{"compound": "tetragonal Na2BrCl", "space_group": "P4/mmm", "system": "1/1 SL", "method": "DFT-PBEsol", "atomic volume [Å^3/atom]": 24}
{"compound": "delta-WN", "space_group": "P-6m2", "method": "hybrid DFT (HSE06)", "density of states within about 0.2 eV of the Fermi energy [states/eV per atom]": 0.425, "mean carrier speed at the Fermi energy [10⁵ m/s]": 8.492}
{"compound": "tetragonal SnPt2Sc", "space_group": "I4/mmm", "method": "PET-OMAD-S (machine-learned potential)", "atomic volume [Å^3/atom]": 17, "observed": "SnPt2Sc (Fm-3m): volume = 17.28 Å³/atom (diffraction)"}
{"compound": "hexagonal PtNbSi", "space_group": "P63mc", "method": "DFT (LDA)", "formation energy per atom [eV atom⁻¹]": -0.7}
{"compound": "tetragonal OsNaCsO4", "space_group": "I-4", "method": "MACE-MPA-0 (machine-learned potential)", "remark": "without LO-TO splitting", "highest optical phonon frequency at Γ [cm⁻¹]": 857}
{"compound": "Pt2Al3", "space_group": "P-3m1", "method": "DFT (r2SCAN)", "atomic volume [Å^3/atom]": 16}
{"compound": "trigonal HfTi4ZrN6", "space_group": "P3m1", "method": "PET-OMAD-S (machine-learned potential)", "atomic volume [Å^3/atom]": 10}
{"compound": "orthorhombic Pb2Ti3ZrO4", "space_group": "Amm2", "method": "DFT-PBEsol", "remark": "doubtful", "modulus of rigidity (Hill average) [GPa]": 46.76, "polycrystalline Young's modulus (Hill) [GPa]": 119.4, "max. Γ phonon freq. (computed cell) [cm⁻¹]": 593.9, "mixing enthalpy with respect to I4/mmm Zr2PbO2 and I4/mmm Ti2PbO2 [meV per atom]": 9.545, "νH": 0.277, "vL (polycrystal) [km s⁻¹]": 4.348}